{"formula": "Ti2N", "sg": "P-31m", "case": "(10-10) surface, 11.8 Å film", "xc": "DFT-PBEsol", "surface energy γ [J/m^2]": 2.57}
{"formula": "LaZn3Si", "sg": "I4mm", "case": "(100) surface, 6.2 Å film", "xc": "DFT-r2SCAN", "average distance from each atom to its closest neighbor [angstrom]": 2.604, "film thickness (nucleus to nucleus) [angstrom]": 4.537, "separation of the closest pair of atoms [angstrom]": 2.396}
{"formula": "HgO", "sg": "C2/c", "observed": "HgO (Pnma): band gap = 1.9 eV (powder)", "xc": "r2SCAN+D3(BJ)", "theoretical largest gap near E_F [eV]": 1.595, "theoretical ε(lowest unoccupied) − ε(highest occupied) [eV]": 1.595}
{"formula": "Sr8RuIrO12", "sg": "R-3", "xc": "DFT-r2SCAN", "volume [Å³/atom]": 14.9}
{"formula": "Ta2Mo3S10", "case": "neutral sulfur antisite on the molybdenum site (S_Mo) (site 3 of 3) in a sheet, 30-atom simulation cell, with respect to the elemental phases", "xc": "MACE-MPA-0 (machine-learned potential)", "formation energy E_f [eV]": 4.66}
{"formula": "tetragonal ordered RuGe0.25Si0.75", "sg": "P4/mmm, tetragonal", "case": "(110) surface plane, slab thickness = 8.3 Å", "xc": "DFT-HSE06", "theoretical band-gap energy [eV]": 0.00}
{"formula": "tetragonal La4Ru4SnGeSi2", "sg": "I4mm, tetragonal", "xc": "DFT-r2SCAN", "theoretical band-gap energy [eV]": 0.00}
{"formula": "C15 EuIr2", "xc": "mBEEF", "remark": "doubtful: it includes the strain energy of another functional's geometry", "formation energy from the elements [eV atom⁻¹]": -0.49}
{"formula": "trigonal Cu2SnBi", "sg": "P-3m1, trigonal", "case": "(10-10) surface plane, slab thickness = 11.0 Å", "xc": "SOGGA", "density of states N(E) averaged over approximately E_F ± 0.2 eV [states/eV per atom]": 0.329}
{"formula": "tetragonal Pt2CuAl2", "sg": "P4/mbm, tetragonal", "case": "neutral vacancy on the aluminum sublattice (V_Al), 30-atom supercell", "xc": "DFT-r2SCAN", "density of states N(E) averaged over approximately E_F ± 0.4 eV [states/eV per atom]": 0.245}
{"formula": "CoNi2", "case": "(001) thin film, ~12 Å thick ({111} of the parent cubic lattice), outermost Ni replaced by Fe", "xc": "DFT-HSE06", "theoretical band-gap energy [eV]": 0.00}
{"formula": "cubic InNiGe", "sg": "F-43m, cubic", "xc": "PBEsol+DMFT", "largest screened d-shell local moment in the paramagnetic phase [μB]": 0.032, "largest unscreened (instantaneous) d-shell local moment [μB]": 0.957}
{"formula": "monoclinic In3Al5PAs7", "sg": "Cm, monoclinic", "case": "silicon incorporated on the aluminum sublattice (Si_Al) (site 2 of 5), 1-in-15 replacement", "xc": "DFT-HSE06", "theoretical ε(lowest unoccupied) − ε(highest occupied) [eV]": 0.000}
{"formula": "tetragonal YVGe", "sg": "P4/nmm, tetragonal", "case": "erbium incorporated on the yttrium sublattice (Er_Y), 1-in-8 replacement", "xc": "DFT-PBEsol", "a [angstrom]": 3.861, "unit-cell edge length c [angstrom]": 7.583, "mean dopant-site bond length (CN = 4) [angstrom]": 2.868, "relative variation of the volume per atom [%]": -0.056}
{"formula": "CsCl-type LaAg", "sg": "Pm-3m", "case": "(110) surface, 8.0 Å film", "xc": "DFT-HSE06", "E_vac − E_F [eV]": 2.97}
{"formula": "rhombohedral YLuO3", "sg": "R3c, rhombohedral", "xc": "SevenNet-0+D3(BJ) (machine-learned potential)", "formation energy from the elements [eV atom⁻¹]": -3.71}
{"formula": "silicon carbide (SiC)", "case": "phosphorus incorporated on the silicon sublattice (P_Si) in a sheet, 2.78% P-doped", "xc": "DFT-PBEsol", "valence band maximum below the vacuum level [eV]": 3.24}
{"formula": "monoclinic LaZnF5", "sg": "C2/c, monoclinic", "case": "neutral vacancy on the lanthanum sublattice (V_La), 28-atom simulation cell, with respect to the elemental phases", "xc": "DFT-PBEsol", "formation energy E_f [eV]": 17.73}
{"formula": "tetragonal MgZnGaAl2", "sg": "I4mm, tetragonal", "case": "mercury incorporated on the aluminum sublattice (Hg_Al), 1-in-10 replacement", "xc": "N12", "ΔE_sub [eV]": 0.50}
{"formula": "cubic YAl", "sg": "Pm-3m, cubic", "case": "(110) surface plane, slab thickness = 5.0 Å", "xc": "DFT-PBEsol", "density of states N(E) averaged over approximately E_F ± 0.2 eV [states/eV per atom]": 0.730}
{"formula": "rhombohedral TaWMoCo9", "sg": "R3m, rhombohedral", "case": "niobium incorporated on the tantalum sublattice (Nb_Ta), 1-in-4 replacement", "xc": "r2SCAN+SOC", "density of states N(E) averaged over approximately E_F ± 0.4 eV [states/eV per atom]": 0.837}
{"formula": "monoclinic InGaSSe", "sg": "P2/m, monoclinic", "xc": "DFT-PBEsol", "a [angstrom]": 4.725, "b-axis lattice constant [angstrom]": 3.853, "unit-cell edge length c [angstrom]": 10.29, "ρ [g cm⁻³]": 5.247, "average distance from each atom to its closest neighbor [angstrom]": 2.437, "interaxial angle β in the conventional cell [°]": 93.00}
{"formula": "Ba4Bi2O", "sg": "I4mm", "case": "(100) surface, 13.0 Å film", "xc": "DFT-r2SCAN", "surface energy γ [J/m^2]": 0.62}
{"formula": "tetragonal Sc4RuPd3", "sg": "P4/mmm, tetragonal", "case": "(110) surface plane, slab thickness = 9.1 Å", "xc": "DFT-PBEsol", "E_vac − E_F [eV]": 3.86}